monoclinic Mg2Cd2HgSeTe4 in Cm
functional: PET-OMAD-S (machine-learned potential)
bulk modulus: 39 GPa

CsKLi4AsP in Pmm2
functional: PBEsol+D3(BJ)
bulk modulus: 25 GPa

LuSc3S4F4 in I4mm, +0.75% biaxial strain in the (110) plane
functional: HISS+SOC
computed band gap: 2.15 eV

triclinic AgSnF6 in P-1
functional: r²SCAN
volume: 14.6 Å³ per atom
experiment: volume = 14.73 Å³/atom (diffraction)

CuPt-ordered Ga2PAs in R3m
functional: r²SCAN
lattice constant a: 3.930 Å
lattice constant c: 19.27 Å
density: 4.743 g/cm³
mean distance to the nearest neighbour: 2.384 Å

orthorhombic Y2AsSe in Pmmn
functional: OFR2
computed band gap: 0.00 eV

orthorhombic Ga2AlP3 in Pmm2
functional: LDA
remark: doubtful: it includes the strain energy of another functional's geometry
energy of formation: -0.46 eV per atom

trigonal ZrPtSSe3 in P3m1, +2.25% (0001) biaxial strain, out-of-plane dimension fixed
functional: HISS+SOC
computed smallest direct gap: 1.464 eV

tetragonal Mg3Cu2In in P4/mmm, biaxially strained by -0.75% in the (001) plane
functional: PET-MAD-S 1.6 (machine-learned potential)
remark: without LO-TO splitting
top optical phonon: 279 cm⁻¹

In2MnCdF6 in Fm-3m
functional: rev-vdW-DF2
remark: not the ground state; doubtful: it includes the strain energy of another functional's geometry
energy of formation: -2.08 eV per atom

tetragonal Sr2MnO2Cl2 in I4/mmm
functional: r²SCAN
largest spin moment on one atom: 4.213 μB

cubic Ca4Fe in Pm-3m
functional: PBEsol
energy of formation: 0.33 eV per atom

monoclinic La4Pt4I3Br in Cm
functional: PET-OMat-S+D3(BJ) (machine-learned potential)
volume: 31.2 Å³ per atom

orthorhombic Ca5Se4Te in Immm
functional: GW (G0W0 from HSE06)
computed smallest direct gap: 3.576 eV

trigonal Hf3PtZn2 in P-3m1
functional: r2SCAN+D3(BJ)-ATM
energy of formation: -0.44 eV per atom

orthorhombic Rb4AuBr3 in Cmmm, at the lattice parameters of Cs4AuBr3
functional: HSE06
computed band gap: 3.69 eV